Computed values

compound & space group & case & method & result & experiment \\
\hline
SiH$_{3}$I & Cmc2$_{1}$ & external pressure of 4 GPa & PBE0 & calculated smallest direct gap 6.091 eV & - \\
ZnCdSSe & Pmm2 & - & HSE06 & calculated smallest direct gap 2.019 eV & Cd0.5Zn0.5S0.5Se0.5 (wurtzite, P63mc): band gap = 2.45 eV (film, 300 K, optical transmission) \\
LiYPdSi & F-43m & - & rSCAN & calculated smallest direct gap 1.027 eV & - \\
MgTe & F-43m & -1.2% strain applied along the [110] axis & HSE06 & calculated smallest direct gap 3.227 eV & unstrained MgTe (F-43m): band gap = 3.6 eV \\
CaZn2PCl3 & Pm & - & DD-PBE0 & calculated smallest direct gap 3.591 eV & - \\
Al$_{2}$BP$_{3}$ & P3m1 & - & evGW0@r2SCAN & calculated smallest direct gap 2.361 eV & - \\
MgSiPSb & I2$_{1}$2$_{1}$2$_{1}$ & at the lattice parameters of MgSiPAs & DD-r2SCANH & calculated smallest direct gap 1.180 eV & - \\
CuGa$_{3}$P$_{2}$S$_{2}$ & P-4m2 & - & HSE12 & calculated smallest direct gap 2.342 eV & - \\
Mg2GeO4 & Fd-3m & +3% uniaxial strain along [001] & HISS & calculated smallest direct gap 6.482 eV; energy relative to the unstrained cell 6.434 meV/atom; uniaxial stress, positive in tension 6.904 GPa & Mg2GeO4 (spinel, Fd-3m): optical gap = 5.1 eV (film, spectroscopic ellipsometry) \\
Cs2LiInCl6 & P-3m1 & +1.5% uniaxial strain along [1-100], other dimensions held & HSE06 & calculated smallest direct gap 5.091 eV; energy relative to the unstrained cell 0.458 meV/atom; uniaxial stress, positive in tension 0.313 GPa & - \\
rhombohedral BiFeO3 & R3c & -1.5% uniaxial strain along [0001] & PBEsol+SOC & calculated smallest direct gap 0.798 eV & - \\
CsYS2 & R-3m & - & WC & calculated smallest direct gap 2.596 eV & - \\
Rb2NaAgTiSe4 & C222 & at 4 GPa & optB86b-vdW & calculated smallest direct gap 1.210 eV & - \\
Ag$_{2}$LiInBr$_{2}$Cl$_{4}$ & P1 & - & PBEsol+D3(BJ) & calculated smallest direct gap 1.524 eV & - \\
tetradymite (Bi$_{2}$Te$_{2}$S) & R-3m & -1% strain applied along the [11-20] axis & HSE06 & calculated smallest direct gap 0.783 eV & unstrained Bi2Te2S (R-3m): band gap = 0.22 eV (polycrystal, from the Seebeck coefficient against temperature) \\
Cd$_{6}$Zn$_{2}$SSe$_{7}$ & P3m1 & - & LDA & calculated smallest direct gap 0.512 eV & - \\
Rb$_{2}$AuBi & Cmcm & - & HSE06 & calculated smallest direct gap 1.295 eV & - \\
TiS$_{2}$ & P6$_{3}$mc & under biaxial strain of +2.4% in the (0001) plane, other dimensions fixed & HSE06+D3(BJ) & calculated smallest direct gap 1.121 eV; energy relative to the unstrained cell 13.37 meV/atom; mean in-plane stress, positive in tension 4.510 GPa & - \\
cubic BAs & F-43m & +1.6% uniaxial strain along [110] & HSE06 & calculated smallest direct gap 3.952 eV; energy relative to the unstrained cell 3.411 meV/atom; uniaxial stress, positive in tension 5.014 GPa & unstrained BAs (F-43m): smallest direct gap = 4.12 eV (298 K, ellipsometry) \\
Mg$_{3}$BN$_{3}$ & P4/mmm & - & DD-r2SCANH & calculated smallest direct gap 2.188 eV & - \\
CaWO$_{4}$ & I4$_{1}$/a & [110], [001] shear strain component = +1.12% & GLLB-SC & calculated smallest direct gap 6.703 eV & - \\
enargite-type Cu$_{3}$PS$_{4}$ & - & (010) in-plane biaxial strain of -1.5% & HSE06 & calculated smallest direct gap 2.459 eV & - \\
SrMg$_{3}$SnN$_{4}$ & Cm & (001) in-plane biaxial strain of +0.75% & GW (G0W0 from HSE06) & calculated smallest direct gap 2.513 eV & - \\
AuGa$_{5}$Te$_{8}$ & P-42m & - & HSE06 & calculated smallest direct gap 0.961 eV & - \\